According to PBEsol, AlGaP2 (R-3m) (+1% biaxial strain parallel to (0001)) has a volume of 20.9 Å³ per atom.
According to WC, In2ZnHf (P4/mmm) has a volume of 19.4 Å³ per atom.
At the PBEsol level, Mg2Cd2STeSe2 (Amm2) shows a volume of 27.7 Å³ per atom.
At the TPSS level, EuGe2-type calcium disilicide shows a volume of 21.5 Å³ per atom. As measured, it has a volume of 22.25 Å³/atom (diffraction).